Computed values

crystal & space group & case & experiment & functional & remark & result \\
\hline
CrF5 & C2/c & neutral F vacancy (V(F)) (site 3 of 3), 36-site supercell, μ_Cr at the Cr-rich limit & - & HSE06 & doubtful: it includes the strain energy of another functional's geometry & ΔE_f -2.63 eV \\
La5Pt2 & C2/c & - & - & PBEsol & - & ΔH_f -0.66 eV/atom \\
PdAuIn2 & Fm-3m & (110) surface, 7.0 Å film & - & TM & - & density of states within about 0.2 eV of the Fermi energy 0.324 states/eV per atom \\
CaAlAsO & P63mc & - & - & HSE06 & doubtful & electron effective mass m* 0.30 m₀ \\
Zr3TaC2N2 & R-3m & (11-20) surface, 4.8 Å film & - & HSE06 & - & WF 3.20 eV \\
χ-WCo3 & - & - & - & r2SCAN & - & density of states within about 0.4 eV of the Fermi energy 0.599 states/eV per atom; DOS spin polarization near E_F -1.53 %; maximum spin magnetic moment on a single atom 0.753 μB \\
FeIr3 & Pm-3m & Au substituting for Fe (Au(Fe)), substituted fraction x = 1/8 & - & HSE06 & - & density of states within about 0.4 eV of the Fermi energy 0.664 states/eV per atom; DOS spin polarization near E_F 7.02 %; total spin moment per cell 28.73 μB; maximum spin magnetic moment on a single atom 3.595 μB \\
BaCaCdSb2 & Cmc21 & - & - & PBE0 & - & calculated largest eigenvalue gap in the neighborhood of the Fermi level 1.420 eV; calculated gap between the highest occupied and lowest unoccupied levels 1.420 eV \\
InTaOBr4 & C2 & - & - & rVV10 & - & a 13.14 angstrom; unit-cell parameter b 3.898 angstrom; cell parameter along the c axis 7.801 angstrom; crystallographic density D_x 5.514 g cm⁻³; average distance from each atom to its closest neighbor 2.507 angstrom; conventional unit-cell parameter β 107.9 degrees \\
ordered Mg1.5Zn0.5Au & P4/mmm & Pt substituting for Au (Pt(Au)), substituted fraction x = 1/16 & - & PET-OMAD-S (machine-learned potential) & - & energy of substitution -0.40 eV \\
Cr3AgO8 & P-1 & Mo substituting for Cr (Mo(Cr)) (6-fold site), substituted fraction x = 1/9 & - & HSE06 & - & calculated largest eigenvalue gap in the neighborhood of the Fermi level 1.098 eV; calculated gap between the highest occupied and lowest unoccupied levels 0.895 eV; total spin moment per cell 9 μB; maximum spin magnetic moment on a single atom 2.560 μB \\
Ir3PtGe4 & Pm & As substituting for Ge (As(Ge)) (next to 4 Ir and 2 Pt), substituted fraction x = 1/16 & - & PBEsol & - & energy of substitution 0.16 eV \\
Mg2Y2Cu(110) slab & Ibam & d_slab = 11.5 Å & - & WC & - & density of states within about 0.2 eV of the Fermi energy 1.124 states/eV per atom \\
TaPtSi & Pnma & - & a = 6.399, b = 3.815, c = 7.367 Å (powder XRD, on the paper's own axes) & r2SCAN & - & a 6.434 angstrom; unit-cell parameter b 3.801 angstrom; cell parameter along the c axis 7.397 angstrom; crystallographic density D_x 14.84 g cm⁻³; average distance from each atom to its closest neighbor 2.471 angstrom; mean separation ⟨d⟩ between silicon and its 9 closest neighbors 2.599 angstrom \\
Hg3SSe2(010) slab & Cc & d_slab = 6.4 Å & - & HSEsol & - & calculated E_g (direct) 1.374 eV \\
Mg3Y3Rh2Zn & P-62m & - & - & r²SCAN+D3(BJ) & - & ΔH_f -0.53 eV/atom \\